Simulation summary

At the DFT-PBEsol level, the Mg-Hg-In-Bi compound Mg2HgIn2Bi (space group Pm) shows a density of 7.798 g/cm3, a mean NN distance of 3.042 Å, a cell length a of 6.643 Å, a lattice parameter b of 4.417 Å, a cell parameter along the c axis of 10.01 Å and a conventional unit-cell parameter β of 94.34 °.
At the DFT-PBEsol level, half-Heusler YNiBi (space group F-43m) shows a density of 9.100 g/cm3, a mean NN distance of 2.765 Å, a cell length a of 6.385 Å and an average distance from the Ni site to its 8 nearest neighbors of 2.765 Å. In experiments on it, a = 6.41 Å (half-Heusler (MgAgAs type), single crystal, X-ray diffraction).